Compound, Symmetry, Case, Theory, Remark, Result, measured
rhombohedral Al₄C₃, -, -, PET-MAD-S 1.6 (machine-learned potential), -, volume 11.5 Å³/atom, volume 11.42 Å³/atom (diffraction)
Ta₂WGe₆, C222, -, r²SCAN, -, density of states within about 0.2 eV of the Fermi level 0.256 states/eV per atom, -
LiHg₂TlSe₄, I4̄2m, -, r²SCAN, -, volume 28.4 Å³/atom, -
LaScZn₂, Fm3̄m, -, r²SCAN, doubtful, electron-phonon coupling constant λ 1.250; electrons' mean free path at 300 K 1.467 nm, -
ScInN₂, I4₁/amd, 2.5 GPa, PET-MAD-S 1.6 (machine-learned potential), -, mean lattice thermal conductivity at 300 K 15.94 W/(m K); lattice thermal conductivity across the c axis at 300 K 16.26 W/(m K); lattice thermal conductivity along the c axis at 300 K 15.30 W/(m K); mean lattice thermal conductivity at 300 K with a single isotope of each element 15.95 W/(m K), -
HfSnS₂Se₂, Cm, "under uniaxial strain of -4.5% in the [001] direction, other dimensions fixed", HSE06+D3(BJ), doubtful, computed band gap 0.56 eV, -
Sn2SiGe2, R3m, -, PBEsol, without LO-TO splitting, highest zone-center phonon frequency 356 cm-1, -
TaTiMo₂P₄, Pmm2, -, PBEsol, -, bulk modulus 207 GPa, -
MgLa₂Zn, Fm3̄m, -, HSE06, -, lowest optical phonon at the zone centre (negative if imaginary) 89.17 cm⁻¹, -
cubic inverse perovskite Ca₃GeO, -, +1.5% [001] uniaxial strain, r²SCAN, -, "energy relative to the unstrained cell 1.870 meV/atom; uniaxial stress, positive in tension 1.883 GPa", -
Rb₂SiCl₆, Fm3̄m, -, MS2, -, computed band gap 3.84 eV, -
Ca₁₀CuAg, I4/mmm, (110) plane strained biaxially by +2.4%, PET-OMat-S (machine-learned potential), without LO-TO splitting, highest zone-center phonon frequency 173 cm-1, -
NbAuAl₂, P4/mmm, (100) plane strained biaxially by -2%, r²SCAN, -, lattice constant c 3.682 Å; density 9.061 g/cm³; mean distance to the nearest neighbour 2.739 Å; shortest distance from Al to its first shell of neighbours 2.739 Å; longest distance from Al to its first shell of neighbours 2.926 Å; strain normal to the (100) plane 1.910 %, -
TaPtSe₃Te, Cm, (100) plane strained biaxially by -1.2%, rVV10, -, lowest optical phonon at the zone centre (negative if imaginary) 66.90 cm⁻¹, -
In₃AlP₂As₂, P3m1, -3% [11̄00] uniaxial strain, PBEsol, -, "energy relative to the unstrained cell 6.068 meV/atom; uniaxial stress, positive in tension -2.516 GPa", -
Pt2CuAl, P4/mbm, on the lattice of Pt2PdAl, r2SCAN+SOC, -, density of states within about 0.4 eV of the Fermi level 0.387 states/eV per atom, -
Cd₂Be₂S₃Se, R3m, -, SOGGA11, -, volume 20.9 Å³/atom, -
Mg₆GeO₈, Fm3̄m, 6 GPa, PBEsol, -, volume 9.5 Å³/atom, -
Sb3GaN4, P3m1, -, HISS, -, density of states within about 0.2 eV of the Fermi level 0.259 states/eV per atom, -
hexagonal MnCoGe, P6₃/mmc, -1.5% [112̄0] uniaxial strain, r²SCAN, -, "density of states within about 0.2 eV of the Fermi level 0.403 states/eV per atom; spin polarisation near the Fermi level -2.88 %; largest spin moment on one atom 3.649 μB; energy relative to the unstrained cell 1.955 meV/atom; uniaxial stress, positive in tension -3.216 GPa", "MnCoGe (hexagonal Ni2In-type, P63/mmc): ordered moment 2.4 μB (for Mn, NMR)"
TiAl3-type NbGa₃, -, "under uniaxial strain of +1.6% in the [001] direction, other dimensions fixed", HSEsol, -, "density of states within about 0.2 eV of the Fermi level 0.102 states/eV per atom; energy relative to the unstrained cell 3.608 meV/atom; uniaxial stress, positive in tension 4.630 GPa", -
GaAl₄As₅, I4̄m2, -, HLE16, -, mean electron effective mass 0.12 m_e, -
TiSi3Ge4, Pm, -, PBEsol, -, volume 19.1 Å³/atom, -
Pb₃Ge₄S₃Se₄, R3m, -, PBEsol, -, volume 23.2 Å³/atom, -